[PBE] RhPt in P4/nmm, superlattice with a 2 + 2 repeat: D(E) averaged from about 0.4 eV below to about 0.4 eV above E_F = 1.530 states/eV per atom, Drude plasma energy ħω_p averaged over directions = 7.276 eV, basal-plane Drude plasma energy ħω_p = 7.610 eV, intraband plasma frequency ω_p (E ∥ c) = 6.556 eV, ρ × λ (directional average) = 4.452 10⁻¹⁶ Ω m², ab-plane ρ × λ = 3.996 10⁻¹⁶ Ω m²
[WC] siderite (FeCO3): computed bandgap energy = 0.00 eV
[PBEsol] full-Heusler TiCo2Sn: E_f = -0.43 eV/atom [experiment: formation enthalpy -154 kJ/mol, or -0.398 eV/atom (powder, 298 K, high-temperature direct synthesis calorimetry)]
[rev-vdW-DF2] BN, 2D sheet, 2L, parallel orientation, N eclipsing N (remark: doubtful): E_vac − E_CBM = 1.75 eV